Calculated properties

DFT-r2SCAN predicts that cubic CdTe in F-43m has a volume of 35.3 Å3/atom. Experiment gives it a volume of 34.01 Å³/atom (diffraction).
DFT-PBE gives Li2SiN2 in I4/mmm a CBM effective mass of 0.44 mₑ.
SevenNet-0 (machine-learned potential) gives WNbC2 in Imm2 a heat of formation of -0.12 eV per atom.
DFT-PBEsol predicts that YNi2P2 in I4/mmm has a C33 of 267.3 GPa, a C44 of 115.5 GPa, a VRH Poisson's ratio of 0.258, a longitudinal wave speed cL in a polycrystal of 6.627 km/s, a polycrystalline transverse sound velocity of 3.786 km/s and a Debye temperature from elastic constants of 524.1 K.